Compound & Symmetry & Case & Theory & Remark & Result & measured \\
\hline
trigonal Pt$_4$PdCu$_7$ & P$\bar{3}$m1, #164 & - & HSE & - & density of states within about 0.4 eV of the Fermi level 0.287 states/eV per atom & - \\
monoclinic Pb$_4$Cd$_3$S$_5$Te$_2$ & Cm, #8 & - & PET-MAD-S 1.6 (machine-learned potential) & - & bulk modulus 42 GPa & - \\
hexagonal Mg$_9$Si$_5$ & P6$_3$/m, #176 & $\mathrm{Mo_{Mg}}$ defect (11-fold site), substituted fraction x = 1/18 & r²SCAN & - & substitution energy 1.66 eV & - \\
hexagonal BaO (barium oxide) & P6$_3$/mmc, #194 & - & HSE & - & theoretical band gap 3.48 eV & BaO (Fm-3m): band gap 4.2 eV (single crystal) \\
TaNbCo & Fmmm & (110) surface, 4.3 Å film & HSE & - & theoretical band gap 0.00 eV & - \\
ScNi2P2 & I4/mmm & neutral Ni vacancy, 25-atom cell & HSE & - & density of states within about 0.4 eV of the Fermi level 0.231 states/eV per atom & - \\
rhombohedral CaPuO$_4$ & R$\bar{3}$m, #166 & - & OFR2 & doubtful & density of states within about 0.4 eV of the Fermi level 0.552 states/eV per atom; spin polarisation near the Fermi level 100 % & - \\
tetragonal Y$_2$IrSi$_2$(100) surface & P4/mbm, #127 & 12.9-Å-thick slab & optB88-vdW & doubtful: it includes the strain energy of another functional's geometry & surface energy 1.65 J/m2 & - \\
In2GaSe3 & C2/m & neutral Ga-on-In antisite (next to 1 In and 3 Se), 36-atom cell, from the pure elements & rVV10 & - & formation energy -0.08 eV & - \\
trigonal Nb$_6$FeSn$_2$ & P31m, #157 & $\mathrm{Ge_{Sn}}$ defect, substituted fraction x = 1/6 & HSE & - & density of states within about 0.4 eV of the Fermi level 0.479 states/eV per atom & - \\
tetragonal CaYSe$_2$ & P4/mmm, #123 & $\mathrm{Zr_{Ca}}$ defect, substituted fraction x = 1/8 & HSE & - & density of states within about 0.4 eV of the Fermi level 0.280 states/eV per atom & - \\
Mn3B4 & Immm & - & SevenNet-l3i5 (machine-learned potential) & - & volume 8.0 Å³/atom & volume 8.24 Å³/atom (diffraction) \\